X1-Nd2SiO5: calculated and measured properties

Lattice thermal conductivity at 300 K. Calculations give 3.3 W/(m K) with r2SCAN and 3.39 W/(m K) with Boltzmann equation in the hybrid HSE06. Experiment gives 2.26 W/(m K) (thermal conductivity, polycrystal, 295 K, hot disk).